DFT results

| formula | space group | experimental value | method | remark | result |
|---|---|---|---|---|---|
| Ga<sub>4</sub>PAs<sub>3</sub> | No. 38 | - | GFN1-xTB (tight binding) | without LO-TO splitting | highest Γ-point phonon frequency 293 cm⁻¹ |
| FeNi | No. 166 | FeNi (P4/mmm): volume = 11.49 Å³/atom (diffraction) | EAM (force field) | - | volume 11 Å^3/atom |